DFT results

[r2SCAN] B1 Ir1 Li1 [#70], lattice parameters a < b < c: unit cell dimension a = 6.133 Å, unit cell dimension b = 9.182 Å, cell length c = 10.443 Å [expt.: a = 6.116, b = 9.154, c = 10.466 Å (diffraction, on the paper's own axes)]
[RPBE] L12 TiPt3 [Pm-3m]: unit cell dimension a = 3.971 Å [expt.: a = 3.898 Å (L1_2, 298 K)]
[RPBE] ReBe2 [P63/mmc]: unit cell dimension a = 4.3965 Å, cell length c = 7.1708 Å [expt.: a = 4.345, c = 7.087 Å (C14)]
[LDA] AlN (wurtzite), In content 4.17% of cation sites, zero pressure, one Al46In2N48 SQS (remark: not checked against measurements): a-axis length = 3.105 Å, cell length c = 4.978 Å